Simulation summary

Calculations on cubic tungstia with r²SCAN yield a net magnetic moment of 0.00 μB per atom. With HSEsol, we obtain for Mg4CdTe5 [I-4] a net magnetic moment of 0.00 μB per atom. Calculations on La3ThPSe5 [Pmn21] with r²SCAN+rVV10 yield a net magnetic moment of 0.00 μB per atom. Calculations on chalcopyrite CuBSe2 [I-42d] with GGA-PBE yield a net magnetic moment of 0.00 μB per atom. Calculations on ZrVF6 [Fm-3m] with HSE yield a net magnetic moment of 0.00 μB per atom. Calculations on Ni2MnIn [I4/mmm] with r²SCAN yield a net magnetic moment of 1.23 μB per atom. Measurements on Ni2MnIn (Fm-3m) find a saturation moment per atom of 1.1 μB (powder, ground-state spontaneous magnetisation). With r²SCAN, we obtain for La2Mn2Si2N [P4_2/nmc] a net magnetic moment of 0.00 μB per atom. With GGA-PBE, we obtain for LiSi [I41/a] a net magnetic moment of 0.00 μB per atom. Calculations on potassium tetraselenoantimonate [I-43m] with r²SCAN+rVV10 yield a net magnetic moment of 0.00 μB per atom. With r²SCAN+U, we obtain for Tl2MoBr6 [C2/m] a net magnetic moment of 0.00 μB per atom. With r²SCAN, we obtain for B2SO6 [C2] a net magnetic moment of 0.00 μB per atom. With r²SCAN, we obtain for SrGeV2O8 [C2/m] a net magnetic moment of 0.00 μB per atom. With r²SCAN+rVV10, we obtain for Na2Ir(OH)6 [P-1] a net magnetic moment of 0.00 μB per atom. With r²SCAN, we obtain for Cs6In2Pb3Sn4 [P1] a net magnetic moment of 0.00 μB per atom. Calculations on Cs4Au3Cl [Im-3m] with GGA-PBE yield a net magnetic moment of 0.00 μB per atom. Calculations on Lu3AgSiS7 [P6_3] with r²SCANh yield a net magnetic moment of 0.00 μB per atom. Calculations on LiLa3As2Te3 [P63/mcm] with GGA-PBE yield a net magnetic moment of 0.00 μB per atom. Calculations on Sr2Pd9Al8 [R-3m] with GGA-PBE yield a net magnetic moment of 0.00 μB per atom. Calculations on CaCdO2 [Cmmm] with HSE yield a net magnetic moment of 0.00 μB per atom. With GGA-PBE, we obtain for NiFeS15 [P1] a net magnetic moment of 0.12 μB per atom. Calculations on FeSeS [Pmn2_1] with r²SCAN yield a net magnetic moment of 0.00 μB per atom. Calculations on MgRh2Tl [Cmmm] with r²SCAN yield a net magnetic moment of 0.00 μB per atom. Calculations on Na2GeB3 [R-3m] with r²SCAN yield a net magnetic moment of 0.00 μB per atom. With r²SCAN, we obtain for Zr5Te3 [P63/mcm] a net magnetic moment of 0.00 μB per atom.